Computed values

* tetragonal AgLaSb₂ [P4/nmm]: r²SCAN+rVV10 highest plasma frequency of any direction 5.30 eV, ratio of the middle to the lowest plasma frequency 5.2
* CuTaN2 [P21/m]: DFT (r2SCAN) net moment 0.00 μB/atom
* hexagonal NbInHg₂S₂ [P-6m2]: r²SCAN+rVV10 width of the hyperbolic range of photon energy 0.00 eV, chroma C* 5, lightness L* 81, redness a* 1, yellowness b* 5, least plasma energy over polarisations 3.21 eV
* NaTl2Bi [Fm-3m]: DFT (r2SCAN) energy of formation -0.19 eV/atom
* monoclinic magnesium dithiocyanate (Mg(SCN)₂) [C2/m]: r²SCAN, of the electrons alone, at long wavelengths birefringence 0.424, refractive index 1.785
* RbGeI3 [Cc]: DFT (r2SCAN) electronic permittivity 5.08
* hexagonal NbSnS₂ [P-6m2]: DFT (r2SCAN) net moment 0.00 μB/atom
* trigonal platinum dibismuthide [P31m]: r²SCAN+rVV10 volume 26.0 Å³/atom; vs experiment: PtBi2 (Pa-3): volume = 25.08 Å³/atom (diffraction)
* tetragonal tungsten tetrachloride oxide (WOCl₄) [I4]: r²SCAN+D4 calculated least direct gap 2.31 eV
* NaCl-type caesium bromide: r²SCAN+rVV10 net moment 0.00 μB/atom
* tetragonal Pt₅SiSb [P4/mmm]: DFT (r2SCAN) energy of formation -0.44 eV/atom
* orthorhombic BSeF [Amm2]: DFT-PBE volume 26.9 Å³/atom